Formula; Space group; System; Method; Remark; Result; expt.
OH⁻ + IrCl3 fragmentation channel in DEA to gaseous IrCl3(OH); -; -; ωB97M-V//ωB97X-D3(BJ); not checked against measurements; thermochemical threshold energy at 0 K 0.68 eV; -
ordered Sc0.125Al0.875N; Cm; B_Al defect, ordered-alloy cell, site 4b, N coordination number 4, mean interatomic distance to these N atoms 1.89 Å; DFT (r2SCAN); -; "distance from the B atom to its nearest neighbour, N (charge -1) 1.53 Å; displacement of the B atom from the lattice site (charge -1) 0.76 Å"; -
amorphous ZrB2 with one added Mo atom; -; atom relaxed after insertion at the largest voids, unweighted mean over sites; DFT (r2SCAN); "not checked against measurements; a learned potential made the glass"; solution energy (against bulk Mo) 0.31 eV; -
F adlayer on the Si-terminated CoSi2(111) surface; -; A = 1.12 nm²; rev-vdW-DF2; lies above a mixture of thinner and denser layers in rev-vdW-DF2; "work function (3.6 per nm²) 5.90 eV; mean Bader charge per adsorbate (3.6 per nm²) -0.85 e; work function (5.4 per nm²) 6.27 eV; mean Bader charge per adsorbate (5.4 per nm²) -0.84 e"; -
amorphous SiO2 surface bearing 4.1 OH per square nanometre; -; "etch step (*O)SiF3 + H2O(g) → *OH + SiF3(OH)(g) (H2O breaking the last Si-O back bond; once the site has reacted with 2 HF), initial Si site coordination: 3 F at 1.56/1.57/1.57 Å + 1 O at 1.60 Å, A_cell = 1.45 nm²"; RPBE//r2SCAN+rVV10; "not checked against measurements; one patch of a glass that a learned potential made; one site of one small amorphous model; the surface is metastable, as it has a lower form"; "adsorption energy before reaction (negative if bound) -0.02 eV; reaction energy (from the separated reactants to the separated products) 0.02 eV; reaction energy (from the separated reactants to the separated products, at the best site found) -0.11 eV; reaction energy (from the separated reactants to the adsorbed products, before desorption) -0.02 eV"; -
Si–C bond cleavage by aqueous NH2O⁻ in the low-k organosilicate cluster model SiF3-CH3; -; 3 extra explicit H2O, [etchant] = 1 M, associative pathway; ωB97M-V/SMD//B3LYP-D4; this method missed its lab check; "Gibbs energy of the reactant complex relative to the separated reactants (25 °C) 29.8 kJ/mol; Gibbs energy of the first transition state relative to the separated reactants (Si-O forms and H transfer, 25 °C) 32.5 kJ/mol; Gibbs energy of the first intermediate relative to the separated reactants (adduct, 25 °C) -58.4 kJ/mol; Gibbs energy of the second transition state relative to the separated reactants (Si-O forms and H transfer, 25 °C) 65.5 kJ/mol; Gibbs energy of the second intermediate relative to the separated reactants (adduct, 25 °C) -23.2 kJ/mol; Gibbs energy of the third transition state relative to the separated reactants (Si-C breaks and H transfer, 25 °C) 53.0 kJ/mol"; -
reaction Ru(EtCp)(dmpd)* → Ru(dmpd)* + (EtCp)* on Ru(0001) precovered with 5.0 H per nm²; -; 1.59 nm² cell, dmpd: 2,4-dimethylpentadienyl; rev-vdW-DF2; "this method missed its lab check on clean surfaces' barriers; the search may have missed a lower arrangement of the layer; any barrier to entering the layer is left out; DFT didn't follow the whole path; the saddle is mainly another motion than the bond's breaking"; energy of the transition state relative to the gas-phase reactant -0.36 eV; -
gas-phase atomization of CaI to Ca + I; -; -; r2SCAN-D4//ωB97X-D3(BJ); not checked against measurements; bond dissociation energy at 0 K 3.19 eV; -
Ba4Bi3; I-43d; -; DFT (r2SCAN); without dispersion, so weakly bound layers or chains may lie too far apart; lattice constant a 10.680 Å; a = 10.55 Å (diffraction)
aqueous cleavage of the Al-F bond of [AlF(H2O)4-F]⁺ by F⁻; -; 3 added explicit waters, c(etchant) = 1 mol/L, via initial addition of the new group to the metal; ωB97M-V/C-PCM//B3LYP-D4; "this method missed its lab check; the change with temperature is unreliable; ωB97M-V's barriers on metals are below measured ones"; log10 of the Eyring rate per bond in s⁻¹ (80 °C, 1 mol/L of etchant) 2.2; -
substrate-free Hf0.5Zr0.5O2 film 5 cation layers thick, cut parallel to the (-111) plane of the monoclinic P21/c crystal; -; interleaved Hf and Zr atomic planes, adsorbate-free; r2SCAN+rVV10; not checked against measurements; "spacing between cation layers 1 and 2 (counted from the surface, mean of both faces) 3.163 Å; spacing between cation layers 2 and 3 (counted from the surface, mean of both faces) 3.152 Å"; -
pristine Cu(111); -; reaction EtSH → SH* + C2H5* (EtSH = ethanethiol), supercell area of 0.88 nm²; optB88-vdW//r2SCAN+rVV10; r2SCAN+rVV10 missed its lab check on barriers; "activation barrier (from the adsorbed state) 1.10 eV; transition-state energy (relative to the separated reactants) 0.32 eV"; -
beta-gallia; C2/m; V_Ga–V_O pair, charge 0, spin 1/2, on the Ga site with 4 O at a mean 1.84 Å and the O site with 3 Ga at a mean 1.91 Å, about Cs symmetry, nucleus: O with 2 Ga at 1.96 to 1.98 Å, with the most spin; r2SCAN on HSE06 geometries; in a test radical the isotropic part was over 25% off the all-electron value; "isotropic ¹⁷O hyperfine coupling a -103 MHz; axial ¹⁷O hyperfine coupling b (A∥ = a + 2b) -130 MHz"; -
argon–technetium neutral-atom pair in isolation; -; lowest-energy electronic solution found, vs. two non-interacting atoms; scalar-relativistic ωB97M-V; not checked against measurements; "interaction energy (1.2 Å apart) 52.02 eV; interaction energy (1.3 Å apart) 35.07 eV; interaction energy (1.4 Å apart) 23.78 eV; interaction energy (1.5 Å apart) 16.17 eV; interaction energy (1.6 Å apart) 11.02 eV; interaction energy (1.8 Å apart) 5.121 eV"; -
a (111) superlattice of perovskite SrTiO3 and SrZrO3; -; 3 and 1 cation planes in turn, stress-free, space group P-1; r2SCAN+rVV10; not checked against measurements; "effective coordination number of Ti 6; largest displacement of Ti from its ideal site 0.04 Å; mean bond length of Zr 2.068 Å; shortest bond of Zr 2.063 Å; effective coordination number of Zr 6; largest displacement of Zr from its ideal site 0.00 Å"; -
gas-phase reaction Rh(iPr-amd)(CO)2 → Rh(CO)2 + iPr-amd; -; iPr-amd: N,N'-diisopropylacetamidinato; PBE0-D3(BJ); not checked against measurements; "bond dissociation enthalpy at 298 K 378.2 kJ/mol; reaction entropy at 298 K and 1 bar 212 J/(mol K)"; -
am-InGaZnO4; -; "O atom (bonded to 2 Ga and 1 Zn; 3.30 Å from the defect) at an O vacancy holding one H (charge -1; as H on metal; the missing O was bonded to 2 In, 1 Ga and 1 Zn; nearest metals In at 1.6 Å, In at 2.0 Å, Zn at 2.2 Å, Ga at 3.3 Å and Ga at 3.4 Å)"; LAK on r2SCAN geometries; "such values missed their lab check; a learned potential made the glass; metals trap two of the electrons, and in HSE06 such forms are almost never as stable as charge +1"; quadrupole coupling C_Q of ¹⁷O 5.16 MHz; -
Hf(NMe2)4 adsorbed on β-Si3N4(0001) with 6.0 F and 6.0 NH per nm²; -; coverage 0.67 per nm², intact; r2SCAN+rVV10; not checked against measurements; adsorption energy (negative if bound) -0.71 eV; -
2H-molybdenum(IV) selenide; P6_3/mmc; Ge_Se defect; hybrid DFT (HSE06); -; "distance from the Ge atom to its nearest neighbour, Mo (charge 0) 2.45 Å; displacement of the Ge atom from the lattice site (charge 0) 0.16 Å; distance from the Ge atom to its nearest neighbour, Mo (charge -1) 2.52 Å; displacement of the Ge atom from the lattice site (charge -1) 0.02 Å"; -
pristine Pt(111); -; "reaction Hf(NMe2)4 → C8H23HfN4* + H* (by C-H scission; Hf(NMe2)4 = tetrakis(dimethylamido)hafnium) at a full inhibitor layer of trimethoxy(propyl)silane (bound by Si(nPr)(OMe)3 → SiC6H15O3* + ½ H2; 1.8 per nm²), at a gas pressure of 10 Pa, in a 1.67 nm² simulation cell"; transition-state theory on optB88-vdW//r2SCAN+rVV10; "not checked against measurements; assumes that the H is carried off; with estimated vibrations"; "log10 of the net rate per site in s⁻¹, ignoring competing reactions (150 °C) -0.9; log10 of the net rate per site in s⁻¹, ignoring competing reactions (250 °C) -1.9; log10 of the net rate per site in s⁻¹, ignoring competing reactions (350 °C) -2.6"; -
P21/c ZrO2 with 18.8% of the cations replaced by Cr, charge-balanced by O vacancies at 4.69% site concentration; -; stress-free, Zr26Cr6O61 SQS supercell, one configuration; r2SCAN+rVV10; -; "mean Bader charge of Cr 1.86 e; mean Bader charge of Zr 2.67 e; mean Bader charge of O -1.32 e"; -
surface reaction ZnCl2_ads → ZnCl_ads + Cl_ads on single-crystal Ir(111); -; -; optB88-vdW//rev-vdW-DF2; the same calculation in rev-vdW-DF2 missed its lab check; "activation barrier from the adsorbed reactant 0.13 eV; energy of the transition state relative to the gas-phase reactant -1.63 eV"; -
gas-phase dissociation Si(iPr)F2 → Si(iPr)F + F; -; -; ωB97M-V//ωB97X-D3(BJ); not checked against measurements; bond dissociation energy at 0 K 5.07 eV; -
homogeneous gas-phase silylation step NbCl5 + SiH2Cl2 → Nb(SiHCl2)Cl4 + HCl; -; -; r2SCAN-D4//ωB97X-D3(BJ); not checked against measurements; reaction enthalpy at 298 K 102.9 kJ/mol; -
Zn in place of one Si atom 3.2 Å below the Si-terminated Mo3Si(110) surface; -; -; BEEF-vdW on rescaled rev-vdW-DF2 geometries; the same calculation in rev-vdW-DF2 missed its lab check on pure metals; substitution energy (Zn taken from solid Zn, Si returned to solid Si) 1.18 eV; -
polar orthorhombic (Pca21) Hf0.5Zr0.5O2 with Co on 3.12% of the cation sites and compensating vacancies on 1.56% of the O sites; -; stress-free, one Zr16Hf15CoO63 SQS, monodomain, 1 = long axis, 3 = polarization direction with fluorite as the nonpolar reference; hybrid DFT (HSE06); not checked against measurements; "elastic constant C44 87 GPa; elastic constant C55 78 GPa; elastic constant C66 117 GPa"; -
porous organosilicate glass (SiCOH) with two methyl groups to three Si (modelled as Si27C18O45H54); -; reaction Si-O + H2O → Si-OH + H-O of one molecule with one Si-O bond, at one 1.63 Å bond picked for a low product, with the attacked Si bonded to 3 O and 1 C, and the leaving O to 2 Si at an angle of 160° to the bond; r2SCAN+rVV10; "barely checked against measurements; the glass is a bond-switching model; probably about 0.2 eV too low, to judge by coupled cluster on molecules"; "transition-state energy (relative to the free gas and the empty glass) 1.40 eV; activation barrier (from the molecule's lowest state beside the bond) 1.68 eV"; -
bare W(110); -; "reaction Hf(NMe2)4 → Hf(NMe2)3* + NMe2* (Hf(NMe2)4 = tetrakis(dimethylamido)hafnium) at a full inhibitor layer of pyrrole (bound by pyrrole → C4H4N* + ½ H2; 4.7 per nm²), 1.48 nm² cell, gas at 10 Pa"; transition-state theory on optB88-vdW//r2SCAN+rVV10; "not checked against measurements; from a constrained structure, not a true saddle; with estimated vibrations"; log10 of the rate constant of the reaction from the adsorbed state in s⁻¹ (250 °C) -38.1; -
a free-standing (112) film of 8 cation layers cut from tetragonal (P42/nmc) HfO2; -; indexed on a 3.6 × 3.6 × 5.2 Å cell, with 4 H2O taken up on each face per 36 Å² cell; r2SCAN+rVV10; "not checked against measurements; it may have no barrier to the lower form; only metastable"; "mean bond length of OH bound to 3 cations (at the surface) 2.29 Å; mean Bader charge of OH bound to 3 cations (at the surface) -0.70 e; mean Bader charge of H2O bound to no cations (at the surface) -0.01 e"; -
monoclinic zirconium oxide; -; Ge_Zr defect, overall spin moment 0 μB when the defect charge is 0, 1 μB when it is -1; hybrid DFT (HSE06); "one charge is never the lowest (negative U); from an extrapolated curve; such barriers missed their lab check, and real ones can be far lower"; "classical capture barrier from the configuration-coordinate curves (electron capture at charge 0) 0.04 eV; Marcus capture barrier (electron capture at charge 0) 0.04 eV"; -
sinoite (disilicon dinitride oxide); -; V_O defect, global-minimum configuration found for each charge state; DFT (r2SCAN); not checked against measurements; "relaxation volume (charge 0) -9.2 Å³; slope of the formation energy with tensile biaxial strain in the (001) plane (charge 0) 215 meV/%; slope of the formation energy with tensile strain under uniaxial stress along [100] (charge 0) 158 meV/%"; -
the gas-phase ion-pair formation e⁻ + SiH(OEt)2 → SiH(OEt)⁻ + OEt⁺ (rearranged) + e⁻; -; -; ωB97M-V//ωB97X-D3(BJ); not checked against measurements; thermochemical threshold energy at 0 K 9.12 eV; -